Calculated properties

- Ag<sub>3</sub>Rh (Pm-3m): PET-OMat-S (machine-learned potential) volume per atom 17 Å³ per atom
- GaAlNP (P3m1): SevenNet-0 (machine-learned potential) volume per atom 16 Å³ per atom
- Rh2LiAuPb8 (P422, no. 89): DFT (PBEsol) volume per atom 23 Å³ per atom
- TiHf<sub>2</sub>NbSi<sub>4</sub> (Pmmm): PET-OMAD-S (machine-learned potential) volume per atom 16 Å³ per atom
- Al12As9SbP2 (Pm): PET-MAD-S 1.6 (machine-learned potential) volume per atom 23 Å³ per atom
- Mo<sub>2</sub>SSe<sub>3</sub> (C2/m): DFT-LDA volume per atom 19 Å³ per atom
- NaH (sodium hydride) (Fm-3m): PW91 volume per atom 14 Å³ per atom [measured: volume = 14.53 Å³/atom (diffraction)]
- Pb<sub>2</sub>MoWO<sub>8</sub> (I-4): DFT (PBE) volume per atom 16 Å³ per atom